First-principles data

DFT (PBEsol) predicts that ordered Sr0.5Ca0.5TiO3 [#121] has a theoretical band gap of 2.15 eV.

In the lab, unstrained LiCl (rock-salt, Fm-3m) shows a band gap of 9.5 eV (approximate). r2SCAN meta-GGA predicts that LiCl [#186] (ε_[0001] = -0.8%, uniaxial) has a theoretical band gap of 6.52 eV.

DFT (PBEsol) gives Pd2RuTiSi8 [#10] (pressure: 4 GPa) a theoretical band gap of 0.00 eV.

mBJ gives GeSiO4 [Cmmm] (-2% biaxial strain in the (100) plane) a theoretical band gap of 5.38 eV.

r2SCAN+rVV10 predicts that Sr2ZnN2 [I4/mmm] has a theoretical band gap of 1.10 eV.

In the lab, Si0.5Ge0.5 (alloy, amorphous) shows an optical gap of 1.45 eV (film, hydrogenated a-Si,Ge:H, about 50 at.% Ge, glow discharge, Tauc plot). HSE06@PBE gives ordered Si0.5Ge0.5 [#187] a theoretical band gap of 0.86 eV.

When AlGa2N3 (alloy, P63mc) is measured, the band gap is 4.09 eV (film, photoluminescence peak). HSE06@PBE predicts that AlGa2N3 [#156] (pressure: 12 GPa) has a theoretical band gap of 4.13 eV.

DFT-LDA predicts that Sn4C3Ge [#160] (+2.4% biaxial strain parallel to (0001)) has a theoretical band gap of 0.00 eV.